Cs3NaS (space group Pm-3m) by SOGGA (remark: doubtful) => mean electronic dielectric constant ε∞ 8.444, zero-frequency electronic refractive index (directional average) 2.906
trigonal GeO6PbTe (space group P312, No. 149) by MGGAC => hole effective mass mh* harmonically averaged over directions 0.650 m₀
YCr2SiP (space group I4mm) by MACE-MPA-0 (machine-learned potential) (remark: not the ground state) => enthalpy of formation -0.63 eV atom⁻¹
Rb2TeO3 (space group P321) by MACE-MPA-0 (machine-learned potential) => volume per atom 24.5 Å3/atom; vs measured: Rb2TeO3 (C2/m): volume 22.73 Å³/atom (diffraction)